First-principles data

pyrochlore terbium pyrogermanate; Boltzmann equation in r2SCAN; coherence fraction κ_C/(κ_P + κ_C) at 300 K from r2SCAN BTE calculations: 9.83 %; ratio of largest to smallest principal lattice thermal conductivity at 300 K from the phonon Boltzmann equation at the r²SCAN level: 1.00; worst-direction phonon thermal conductivity k_ph at 300 K (Boltzmann transport, r2SCAN): 5.96 W m-1 K-1; average relative linewidth ⟨Γ/ω⟩ at 300 K from the r2SCAN phonon Boltzmann equation: 2.46 %; mean phonon thermal conductivity at 300 K calculated with the r2SCAN functional: 5.96 W m-1 K-1
orthorhombic VCaO3 (Pnma); time-dependent r2SCAN; main peak position of the TDDFT energy-loss function: 35.2 eV
GaZn2AgO4 (I-42m); r2SCAN's bands fitted to HSE06's (with spin-orbit coupling); input bandgap (HSE06+SOC): 1.59 eV
TiMgN2 (R-3m); r2SCAN; ρ: 4.26 g/cm3; formation energy ΔE_cp relative to the most competing phases: -119 meV/atom; cohesive energy of the solid: 5.56 eV atom⁻¹
Ti2ZrO (Cc), (021) face; r2SCAN; surface energy σ: 1.90 J m-2
BaSn3 (P63/mmc); r2SCAN, harmonic; r2SCAN rms vibrational amplitude of Sn per Cartesian direction at 298 K: 0.1246 Å
pyrite-type MgSe2; Boltzmann equation in r2SCAN+rVV10; coherence fraction κ_C/(κ_P + κ_C) at 300 K from r2SCAN BTE calculations: 2.00 %; ratio of largest to smallest principal lattice thermal conductivity at 300 K from the phonon Boltzmann equation at the r²SCAN level: 1.00; worst-direction phonon thermal conductivity k_ph at 300 K (Boltzmann transport, r2SCAN): 7.39 W m-1 K-1; average relative linewidth ⟨Γ/ω⟩ at 300 K from the r2SCAN phonon Boltzmann equation: 1.10 %; direction-averaged lattice contribution to the thermal conductivity at 300 K from Boltzmann transport theory at the r2SCAN level: 7.39 W m-1 K-1
Zr2YN3 (Immm), (010) face; r2SCAN; WF: 1.78 eV
NiTbSb2 (P4/nmm); r2SCAN (remark: 4f moments left out); net magnetization: 0.00 μB per atom
löllingite (iron diarsenide); HSE06; theoretical electronic band gap: 1.30 eV; vs measured: band gap = 0.22 eV (298 K)
Th4Ce3O14 (C2/m); BSE on r2SCAN; linear dichroism in O K-edge XAS: 0.264 Mb; BSE depth of the lowest-energy O K-edge XAS peak below the CBM: 1.0 eV
ScRuGe (P-62m); r2SCAN; net magnetization: 0.00 μB per atom
Zn2MgO3 (Imm2); r2SCAN; static dielectric constant ε_0: 7.6
In2CuAsS2 (I-4m2); HSE06; a-axis lattice thermal conductivity at 300 K (BTE, HSE06): 6.95 W m-1 K-1; b-axis lattice thermal conductivity at 300 K (HSE06, phonon BTE): 6.95 W m-1 K-1; component of the lattice thermal conductivity tensor along c at 300 K (DFT-HSE06, BTE): 5.74 W m-1 K-1; MFP below which phonons contribute 50% of κ_lat at 300 K (HSE06, BTE): 169.3 nm; directionally averaged lattice thermal conductivity κ_L of the isotopically pure crystal at 300 K from the HSE06 phonon BTE: 6.56 W m-1 K-1; HSE06 four-phonon scattering fraction for heat-carrying modes at 300 K: 18.2 %
zinc cyanamide (ZnCN2) (I-42d); r2SCAN; mean atomic volume: 13.1 Å³ per atom; vs measured: volume = 13.16 Å³/atom (293 K, diffraction)
NiAuSb4 (P21/c); r2SCAN; shear modulus G: 45 GPa; Young's modulus: 115 GPa
Ca2Ga2SiO6(OH)2 (I-42m); r2SCAN+rVV10; ΔE_f: -2.52 eV atom⁻¹
double perovskite NbScSr2O6 (P2_1/c); HSE06; theoretical E_g (direct): 4.61 eV; theoretical E_g (with SOC): 4.57 eV
ZnTi3N (Cmcm), (001) face; r2SCAN+rVV10; surface energy σ: 2.40 J m-2
Ba3Pb2(BO3)3Cl (C2221); HSE06; theoretical electronic band gap: 4.41 eV
Pd3Mg2Sc3 (P4mm); r2SCAN; net magnetization: 0.00 μB per atom
Ta2Tm2C3 (C2/m); r2SCAN (remark: 4f moments left out); net magnetization: 0.00 μB per atom
CoV (Cmmm), no spin; r2SCAN; ΔE_f: -0.01 eV atom⁻¹
InK3P2 (Ibam); HSE06, of the electrons alone, at long wavelengths; Δn: 0.283; real part of the refractive index: 2.364
CoW4Hf9 (P6_3/mmc); r2SCAN; width of the hyperbolic energy window: 0.00 eV; chroma √(a*² + b*²): 1; L* colour parameter: 78.7; a* value: 1; b* component in CIE L*a*b* color space: 1; minimum plasma energy over polarizations: 1.61 eV
chalcopyrite zinc silicon phosphide; HSE06; theoretical E_g (direct): 1.96 eV; vs measured: smallest direct gap = 2.98 eV (chalcopyrite, A transition, pseudodirect material)
L12 Pd3Y (Pm-3m), (221) face; r2SCAN; WF: 3.87 eV
zirconium molybdate (ZrMo2O8) (P-31c); HSE06, with r2SCAN's spin-orbit correction; theoretical bandgap of the photodiode absorber: 4.46 eV
Sn4NiEr (Cmmm), (110) face, no spin; r2SCAN; surface energy σ: 0.73 J m-2
VMg2O3 (P-3m1); r2SCAN+U (remark: without LO-TO splitting); highest-frequency Γ mode without LO–TO splitting: 651 cm⁻¹
Ga2InY2 (P4/mbm), (211) face; r2SCAN; surface energy σ: 1.19 J m-2
chalcopyrite copper aluminum disulfide; a model fitted to full electron-phonon transport (PBEsol, on bands fitted to HSE06's, with spin-orbit coupling); (S²σ)_max for holes: 10 μW/(cm K²)